{"compound": "YScInN3", "space_group": "Imm2", "system": "(010) surface, 9.5 Å film", "method": "rVV10", "ionisation energy [eV]": 4.13}
{"compound": "niobium hemicarbide", "system": "thin film exposing the (10-10) face, about 8 Å thick, with W for the outermost Nb", "method": "DFT (PBE)", "density of states N(E) averaged over approximately EF ± 0.2 eV [states/eV per atom]": 0.749}
{"compound": "NbMo5", "space_group": "Cmmm", "system": "(010) surface, 6.7 Å film", "method": "DFT (PBEsol)", "work function Φ [eV]": 4.81}
{"compound": "wurtzite cadmium(II) telluride", "system": "(11-20) surface, 9.2 Å film", "method": "revPBE+D3(BJ)", "conduction band minimum below the vacuum level [eV]": 3.35, "lab value": "CdTe (F-43m): electron affinity = 4.28 eV (p-type)"}
{"compound": "K2MgH2F2", "space_group": "I4/mmm", "method": "PBE+D3(BJ)", "bulk modulus [GPa]": 35}
{"compound": "δ′-NbN", "space_group": "P63/mmc", "system": "Ta substituting for Nb, 25% Ta", "method": "DFT (PBE)", "density of states N(E) averaged over approximately EF ± 0.4 eV [states/eV per atom]": 0.198}
{"compound": "rhombohedral Al2CTe", "space_group": "R3m", "system": "(11-20) surface, 9.1 Å film", "method": "DFT (PBEsol)", "surface formation energy [J/m^2]": 0.53}
{"compound": "cubic copper diselenide", "space_group": "Pa-3", "method": "PET-OMat-S (machine-learned potential)", "V/N [Å^3/atom]": 19.4, "lab value": "CuSe2 (Pnnm): volume = 19.43 Å³/atom (diffraction)"}
{"compound": "w-BN", "space_group": "P63mc", "system": "(10-10) surface, 11.1 Å film", "method": "DFT (PBE)", "mean nearest-neighbour distance [Å]": 1.516, "slab thickness between the outermost nuclei [Å]": 9.472, "shortest interatomic contact [Å]": 1.393}
{"compound": "R-diniobium pentoxide", "system": "Nb-site Zr (Zr_Nb), 1 in 8", "method": "DFT (PBEsol)", "unit cell dimension a [Å]": 13.03, "b-axis lattice constant [Å]": 3.845, "c [Å]": 3.922, "mean dopant-site bond length (CN = 6) [Å]": 2.081, "change in average atomic volume [%]": 1.180}
{"compound": "Ti2CN", "space_group": "R-3m", "system": "(10-10) surface, 5.2 Å film", "method": "PW91", "remark": "doubtful: it includes the strain energy of another functional's geometry", "surface formation energy [J/m^2]": 3.72}
{"compound": "NiAl", "space_group": "R-3m", "system": "Co substituting for Ni, 1 in 16", "method": "PBE+rVV10L", "remark": "doubtful: it includes the strain energy of another functional's geometry", "ΔE_sub [eV]": 0.39}
{"compound": "tetragonal MnFeNi2", "space_group": "I-4m2", "system": "(100) surface, 3.5 Å film", "method": "DFT (PBEsol)", "remark": "not the ground state", "mean nearest-neighbour distance [Å]": 2.346, "slab thickness between the outermost nuclei [Å]": 2.601, "shortest interatomic contact [Å]": 2.270}
{"compound": "monoclinic Si2GeN4", "space_group": "P21/m", "method": "HSE06@PBE", "calculated width of the largest electronic gap close to EF [eV]": 5.264, "calculated highest occupied to lowest unoccupied eigenvalue gap [eV]": 5.264}
{"compound": "monoclinic Bi2Sb2S3Te3", "space_group": "Cm", "system": "2D sheet, 1 layer", "method": "PBE0@PBE", "remark": "doubtful", "ionisation energy [eV]": 6.59}
{"compound": "MgCdS2", "space_group": "P3m1", "system": "As substituting for S (next to 3 Cd and 1 Mg), 1 in 18", "method": "PBE+D3(BJ)", "calculated width of the largest electronic gap close to EF [eV]": 1.362, "calculated highest occupied to lowest unoccupied eigenvalue gap [eV]": 0.000}
{"compound": "B1 magnesium monoxide", "system": "neutral H interstitial (H_i), 32-atom cell", "method": "AM05", "net spin magnetic moment per cell [Bohr magnetons]": 1, "maximum local spin moment [Bohr magnetons]": 0.455}
{"compound": "orthorhombic NaCdSb", "space_group": "Pnma", "system": "(010) surface, 7.1 Å film", "method": "DFT (PBEsol)", "calculated electronic band gap [eV]": 0.44}
{"compound": "trigonal ordered Sn0.375Si0.125Ge0.5", "space_group": "P3m1", "system": "Ge-site Sb (Sb_Ge) (site 4 of 4), 25% Sb", "method": "DFT-LDA", "density of states N(E) averaged over approximately EF ± 0.4 eV [states/eV per atom]": 0.276}
{"compound": "orthorhombic IrNiSi2", "space_group": "Pmc21", "system": "(010) surface, 6.0 Å film", "method": "DFT (PBE)", "density of states N(E) averaged over approximately EF ± 0.2 eV [states/eV per atom]": 0.622}
{"compound": "monoclinic ordered Sn0.25Ge1.75C", "space_group": "Cm", "system": "Ge-site Sb (Sb_Ge) (site 1 of 7), 1 in 21", "method": "DFT (PBEsol)", "unit cell dimension a [Å]": 13.39, "b-axis lattice constant [Å]": 3.559, "c [Å]": 8.601, "mean dopant-site bond length (CN = 2) [Å]": 2.485, "change in average atomic volume [%]": 2.779}
{"compound": "tetragonal ordered Sc0.5Al0.5N", "space_group": "P4/mmm", "method": "DFT (PBEsol)", "heat of formation [eV per atom]": -1.56}
{"compound": "TiNiSi2", "space_group": "P4/mmm", "method": "WC", "heat of formation [eV per atom]": -0.56}
{"compound": "trigonal Ge3SSeTe", "space_group": "P3m1", "system": "(11-20) surface, 4.0 Å film", "method": "DFT (PBEsol)", "conduction band minimum below the vacuum level [eV]": 3.94}